AcCuBi2 [P4/nmm]
functional: r²SCAN+rVV10
cell volume per atom: 28.3 A^3/atom

CaGeO3 [Imma]
functional: DFT-HSE06
cell volume per atom: 10.3 A^3/atom
experiment: CaGeO3 (Pnma): volume = 10.32 Å³/atom (diffraction)

Ca2ReO5(CN) [P1]
functional: r²SCAN+rVV10
remark: without LO-TO splitting
highest-frequency Γ mode without LO–TO splitting: 2145 cm-1

Mg2Hg [Pnma]
functional: DFT-r2SCAN
solar absorptance of a flat surface: 21 %
plasmonic figure of merit −ε′/ε″ at 633 nm: 0.92
R at 633 nm: 77 %
light transmittance τv of a layer of thickness 10 nm under daylight illumination: 16 %

RaAc2Sn2GeO10 [P4/mmm]
functional: DFT-HSE06
E_compound − E_competing phases: 87 meV per atom

NbOBr2 [C2], gap: HSE06, wavelength: 589, thickness: 500
functional: an independent-particle absorption spectrum (r²SCAN+rVV10, shifted to HSE06's gap)
calculated energy of the absorption threshold above the fundamental gap: 0.33 eV
α at λ = 589 nm: 0.99 per μm
photovoltaic efficiency limit for an absorber thickness of 500 nm: 12.2 %
real part of the complex refractive index at 589 nm: 2.60
birefringence (λ = 589 nm): 0.649

ScAu2Al [Fm-3m]
functional: isotropic Eliashberg theory in r²SCAN
r2SCAN superconducting transition temperature from isotropic Eliashberg theory: 5.0 K
experiment: superconducting temperature = 4.95 K (from the heat capacity, on a polycrystal)

Ba2HgO3 [R-3m], temperature: 300
functional: Boltzmann equation in PET-MAD (on a structure that the potential relaxed and DFT didn't)
Λ50 at room temperature (phonon BTE, MLIP): 13.5 nm

RbAuI2Br2 [P21/c]
functional: r²SCAN+rVV10
crystallographic density Dx: 5.40 g/cm³
E_compound − E_competing phases: -8 meV per atom
cohesive energy of the solid: 2.51 eV per atom

KBiO2 [R-3m]
functional: r²SCAN+rVV10
crystallographic density Dx: 6.77 g/cm³
E_compound − E_competing phases: 114 meV per atom
cohesive energy of the solid: 3.72 eV per atom

LiMo6S8 [R-3]
functional: r²SCAN, from the optical spectrum
plasma frequency ωp of the free electrons: 1.82 eV

cubic double perovskite Pb2MgWO6
functional: DFT-r2SCAN
crystallographic density Dx: 9.42 g/cm³
E_compound − E_competing phases: 16 meV per atom
cohesive energy of the solid: 5.32 eV per atom
experiment: Pb2MgWO6 (C2221): density = 9190 kg/m³

B2 NaCl [Pm-3m]
functional: DFT-r2SCAN
crystallographic density Dx: 2.33 g/cm³
E_compound − E_competing phases: 158 meV per atom
experiment: NaCl (halite, Fm-3m): density = 2.16 g/cm³ (298 K)

Ba3PtHg [I4mm]
functional: DFT-r2SCAN
calculated band gap: 0.00 eV

PdSiS [Pca21]
functional: r²SCAN+rVV10
formation energy: -0.58 eV per atom

ordered SnSe0.5S0.5 [Pmc21]
functional: HSE06 with spin-orbit coupling
calculated band gap: 0.84 eV